Calculated properties

crystal, space group, system, theory, remark, result, experiment
PtSe2, No. 166, -, HSE06+D3(BJ), -, calculated band gap 0.73 eV, "PtSe2 (1T, P-3m1): band gap = 0.62 eV (film, bilayer, scanning tunneling spectroscopy)"
Re3Si, No. 225, lattice parameters set to Ti3Si values, LDA (VWN), doubtful, mean Fermi velocity 3.348 10⁵ m/s, -
WAu3Ni, No. 15, -, EAM (force field), -, volume 16.1 Å³/atom, -
CoNi, No. 62, -, r²SCAN+rVV10, doubtful: it includes the strain energy of another functional's geometry, formation energy -0.03 eV/atom, -
36H-SiC, No. 156, +3% axial strain in the [0001] direction, PET-OMAD-S (machine-learned potential), -, volume 10.6 Å³/atom, unstrained SiC (P3m1): volume = 10.33 Å³/atom (diffraction)
C6H13ClN2, No. 36, -, DD-RSH-CAM, -, calculated smallest direct gap 8.483 eV, -
Ni3Sn2Sb, No. 63, -, HSE06, -, density of states within about 0.4 eV of the Fermi level 0.335 states/eV per atom, -
Ag3BiSe4, No. 7, -, SOGGA, doubtful: it includes the strain energy of another functional's geometry, formation energy 0.03 eV/atom, -
Ge2H4O2SSe, No. 7, under an applied pressure of 3 GPa, r²SCAN+D3(BJ), doubtful: the result may have an error that comes from the set-up or the analysis, mean electron effective mass 0.85 m_e, -
V6CrRu, P4/mmm, -, r²SCAN, -, volume 12.9 Å³/atom, -
SiC2N4, Pn-3m, +2% biaxial strain in the (001) plane, WC, -, "energy relative to the unstrained cell -0.519 meV/atom; mean in-plane stress, positive in tension -0.210 GPa", -
ordered ScSbSe1.5Te1.5, No. 6, -, LDA, -, calculated band gap 0.44 eV, -
FeCu2Al4, I4/mmm, -, MACE-MPA-0 (machine-learned potential), -, volume 13.9 Å³/atom, -
La3Ru2Ge3, No. 12, -, r²SCAN+SOC, -, volume 23.6 Å³/atom, -
CoPtGeSi3, No. 160, -, HSE12+SOC, -, volume 14.4 Å³/atom, -
Mn6NiBi2, P-62m, -1% biaxial strain in the (10-10) plane, HSE06, doubtful, net magnetic moment 0.05 μB/atom, -
Cs2BaIrO4, No. 119, -, SevenNet-0 (machine-learned potential), not the ground state, volume 21.7 Å³/atom, -
TiSe2, No. 194, -, LDA, -, density of states within about 0.2 eV of the Fermi level 0.408 states/eV per atom, -
Cu2Ag, No. 194, -, TM, doubtful: it includes the strain energy of another functional's geometry, formation energy 0.21 eV/atom, -
CoPtNi2, P4/mmm, -, rSCAN, -, formation energy -0.08 eV/atom, -
ZrTaGaC, No. 156, -, MACE-MPA-0 (machine-learned potential), -, shear modulus (Hill average) 84.00 GPa; Young's modulus (Hill average) 212.2 GPa; elastic constant C11 266.4 GPa; elastic constant C12 99.96 GPa; elastic constant C13 100.1 GPa; elastic constant C33 216.6 GPa, -
BaW2O6, P-31m, -, PET-OMAD-S (machine-learned potential), -, bulk modulus 81 GPa, -
chalcopyrite AgTlTe2, -, -, SCAN, doubtful: it includes the strain energy of another functional's geometry, formation energy -0.11 eV/atom, "AgTlTe2 (phase not stated): formation enthalpy = -62.1 kJ/mol (298 K, EMF)"
C3H12AlN, No. 160, under an applied pressure of 2 GPa, HSE06+D3, doubtful, hole mass (harmonic mean over directions) 2.941 m_e, -